Simulation summary

crystal	space group	case	functional	result	experiment
Cl3H4Si2	P1	-	r²SCAN+D4	formation energy per atom -0.53 eV per atom	-
Ga2TiZn3	P4/nmm	-	r²SCAN	mean atomic volume 14.8 Å^3/atom	-
AlMnSi	P4/nmm	-	GGA-PBE	mean atomic volume 12.2 Å^3/atom	-
CsMgO4V	F-43m	-	r²SCAN	mean atomic volume 20.8 Å^3/atom	-
Au2Ce2GeZn	Pmc21	-	r²SCAN	mean atomic volume 22.5 Å^3/atom	-
ClI2Zr	Pmmn	gap: HSE06, wavelength: 589, thickness: 500	r²SCAN+rVV10 with independent particles and HSE06's gap	ε∞ (IPA) 7.66	-
F4HgPb	I4/mcm	-	HSE	theoretical Eg 3.39 eV	-
Mn2O3	R3	-	r²SCAN+U	highest magnetic moment on any atom 4.42 Bohr magnetons; saturation magnetization 1.28 T; magnitude of the spin polarization at the Fermi level 100 %; energy advantage of parallel spin alignment over the best alternative arrangement -6 meV per magnetic atom	Mn2O3 (Pbca): ordered moment 3.5 μB (for Mn, 2 K, neutron powder diffraction)
Ga3Hf5	P63/mcm	-	r²SCAN	mass density 11.74 g/cm3; energy relative to the most stable decomposition products -13 meV atom⁻¹; atomisation energy per atom 5.55 eV per atom; Fermi-level density of states 0.66 per eV per atom	-
B2 ScPt	Pm-3m	no spin	r²SCAN	mass density 11.25 g/cm3; atomisation energy per atom 6.16 eV per atom; Fermi-level density of states 0.54 per eV per atom	-
At4RaSr	Pm	-	r²SCAN	formation energy per atom -1.71 eV per atom	-
Co4MnTh	P63/mmc	-	r²SCAN	highest magnetic moment on any atom 3.20 Bohr magnetons; saturation magnetization 1.19 T; magnitude of the spin polarization at the Fermi level 63 %; energy advantage of parallel spin alignment over the best alternative arrangement 138 meV per magnetic atom	-
Li5Pd6In5	Pmmm	no spin	r²SCAN+rVV10	formation energy per atom -0.52 eV per atom	-
Au2P3	C2/m	-	r²SCAN+rVV10	net magnetic moment μ 0.00 μB/atom	-
CrO2Tl	R-3m	-	r²SCAN	formation energy per atom -1.66 eV per atom	-
GaPZr4	I422	-	r²SCAN	theoretical Eg 0.00 eV	-
OSn	P63cm	-	HSE	theoretical lowest direct bandgap 2.20 eV	OSn (P4/nmm): smallest direct gap 2.27 eV
beta-GaNaO2	-	-	r²SCANh	theoretical Eg 4.45 eV	-
Fe6Ga6Y	Immm	-	r²SCAN	highest magnetic moment on any atom 2.47 Bohr magnetons; saturation magnetization 0.83 T; magnitude of the spin polarization at the Fermi level 46 %	Fe6Ga6Y (alloy, I4/mmm): ordered moment 1.68 μB (for Fe, 15 K, neutron powder diffraction), saturation moment per atom 0.6615 μB (magnetization)
B2Co2Er	P-1	-	GGA-PBE	mean atomic volume 11.6 Å^3/atom	-
Ac7B2N9	P3	-	r²SCAN	theoretical Eg 0.56 eV	-
BC2LiO6	C2	-	HSE	theoretical Eg 7.88 eV	-
HgK2Se2	Ibam	ISPIN = 1	r²SCAN+rVV10	rigidity modulus 8 GPa; modulus of elasticity 20 GPa	-
Cs6Ni2O7	C2/m	-	r²SCAN	net magnetic moment μ 0.00 μB/atom	-